First-principles data

Compound	Symmetry	System	observed	Theory	Remark	Volume [Å³ per atom]
PbInTi6	Pm-3	-	-	GGA-PBEsol	-	17.6
InCuAgSc	F-43m	-	-	AM05	-	17.3
Ga3PSb2	I-4m2	-	-	LDA	-	24.9
WMoGeSi3	P4/mmm	-	-	vdW-DF-cx	-	13.8
magnesium germanium diarsenide	Pna21	-	-	vdW-DF-cx	-	25.5
Ga2ScLa	P4/mmm	uniaxial strain ε = -0.5% along [001]	-	HSE	-	22.5
HfTiCN	Pmm2	-	-	MACE-MPA-0 (machine-learned potential)	-	11.5
SnNi3	I4/mmm	-	SnNi3 (Fm-3m): volume = 13.37 Å³/atom (diffraction)	r²SCAN	-	12.6
ScSbSe3	P21/m	uniaxial strain ε = +2% along [100]	-	r2SCAN+D3(BJ)	-	26.4
Zn2ScY	Fm-3m	-	-	vdW-DF3-opt2	-	20.1
PbCdSSe	P-6m2	-	-	r2SCAN+rVV10	-	24.5
MgSrGe	Pnma	-	-	r²SCAN	-	25.7
NiRh4	I4/m	at p = 10 GPa	-	r²SCAN	-	12.7
AgCu3Cs4	Pmm2	-	-	r²SCAN	-	39.9
Pd2LaCaAs2	P-3m1	-	-	r²SCAN	-	21.9
Al7As2Sb5	R3m	uniaxial strain ε = +1% along [11-20]	-	PET-OMAD-S (machine-learned potential)	-	27.4
palladium diselenide	P21/c	at p = 3 GPa	PdSe2 (Pbca) at ambient pressure: volume = 21.20 Å³/atom (diffraction)	PET-OMat-S (machine-learned potential)	-	20.4
GaIn3SbAs3	Amm2	biaxially strained by +3.6% in the (100) plane	-	SG4	-	29.6
Al6Ti	C2/m	-	-	MACE-MPA-0 (machine-learned potential)	-	16.3
ZrHfCa2Sb3P	Pm	-	-	rev-vdW-DF2	-	26.2
CsI2	C2/m	-	-	GGA-PBEsol	-	52.0
MoRuTi2N2	Imm2	-	-	r²SCAN	-	11.6
CoNiTe2O2	P4mm	+2.4% biaxial strain in the (001) plane	-	r²SCAN	doubtful: the cells may be in different spin or electronic states, so their differences needn't come from the stated change	17.5
In2SiSTe2	Fmm2	-	-	PET-OMAD-S (machine-learned potential)	doubtful	26.6